formula & symmetry & system & functional & remark & work function [eV] & measured \\
\hline
titanium niobium oxide (TiNbO4) & - & (100) film, thickness ≈ 10 Å, indexed as {110} in the underlying tetragonal cell, Se substituted for the outermost O & GGA-PBEsol & - & 5.09 & - \\
trigonal nickel copper antimonide (NiCuSb2) & P-3m1, trigonal & (10-10)-oriented surface, slab thickness = 3.5 Å & GGA-PBEsol & - & 4.79 & - \\
hafnium titanium silicide (HfTiSi2) & - & (010) film, slab thickness of about 10 Å, indexed in the ordered cell, Hf atoms nearest the surface replaced with Ta & GGA-PBEsol & - & 4.35 & - \\
tetragonal scandium gold germanide (ScAuGe) & P4/nmm, tetragonal & (100)-oriented surface, slab thickness = 7.1 Å & GGA-PBE & - & 3.75 & - \\
hexagonal tantalum germanide (TaGe2) & P6222, hexagonal & (0001)-oriented surface, slab thickness = 9.0 Å & AM05 & - & 4.20 & - \\
GeSc2Te4 & - & In(Ge) in a sheet, substitution level 1/4 & GGA-PBEsol & - & 5.31 & - \\
KCrS2 & R-3m & (11-20) surface, 3.6 Å film & GGA-PBEsol & - & 3.27 & - \\
GeTe & - & Ga(Ge) in a sheet, 5.56% Ga substitution & GGA-PBEsol & - & 4.15 & - \\
ZrTiP2Cl2 & Pmm2 & sheet, 2 layers & r²SCAN & doubtful & 5.70 & - \\
orthorhombic titanium tantalum silicide (TiTaSi2) & Immm, orthorhombic & (100)-oriented surface, slab thickness = 7.1 Å & GGA-PBE & - & 4.04 & - \\
tetragonal lanthanum manganese silicide (LaMn2Si2) & I4/mmm, tetragonal & (101)-oriented surface, slab thickness = 11.3 Å & r²SCAN & doubtful & 4.59 & - \\
TiGeSi & - & (010) film, ca. 9 Å thick, in the ordered crystal's own setting & WC & - & 3.84 & - \\
Ir3RhAs4I4 & - & sheet & LDA & doubtful & 4.78 & - \\
cubic Fe & Fm-3m, cubic & (001)-oriented surface, slab thickness = 5.1 Å & r²SCAN & doubtful & 5.05 & Fe (Im-3m): work function = 4.67 eV ((001) face) \\
Sn5Sb & Cm & (010) surface, 9.1 Å film & GGA-PBE & - & 4.10 & - \\
intermetallic NbV & - & (010) film, ≈14-Å-thick layer, film plane {110} in the underlying cubic frame, outermost V exchanged for Ti & GGA-PBE & - & 4.55 & - \\
hexagonal Co2PBr & P-6m2, hexagonal & (11-20)-oriented surface, slab thickness = 8.1 Å & GGA-PBEsol & - & 4.91 & - \\
TaSe2 & P63/mmc & sheet, 1 layer & LDA & - & 5.47 & TaSe2 (P63/mmc): work function = 5.5 eV (film, 4 layers, in-situ ultraviolet photoemission) \\
orthorhombic tantalum niobium antimonide (TaNbSb2) & Imm2, orthorhombic & (100)-oriented surface, slab thickness = 7.3 Å & LDA & - & 4.65 & - \\
CuCrS2 & R3m & (11-20) surface, 3.5 Å film & GGA-PBEsol & - & 4.81 & - \\
hcp Cd & P63/mmc, hexagonal & (0001)-oriented surface, slab thickness = 13.2 Å & GGA-PBE & doubtful: the k-mesh, or the interpolation on it, may be too coarse & 3.79 & Cd (hexagonal close-packed, P63/mmc): work function = 4.07 eV (photoelectric) \\
monoclinic tungsten hafnium selenide (WHfSe4) & Cm, monoclinic & sheet, 2 monolayers & LDA & - & 5.85 & - \\
beta-MoSi2 & - & (0001)-oriented surface, slab thickness = 8.8 Å & rev-vdW-DF2 & - & 4.46 & MoSi2 (I4/mmm): work function = 4.5 eV \\
hafnium zirconium tantalum selenide (HfZrTaSe6) & - & Sb(Se) (next to 2 Ta and 1 Zr) in a sheet, substitution level 1/18 & r²SCAN & - & 5.01 & - \\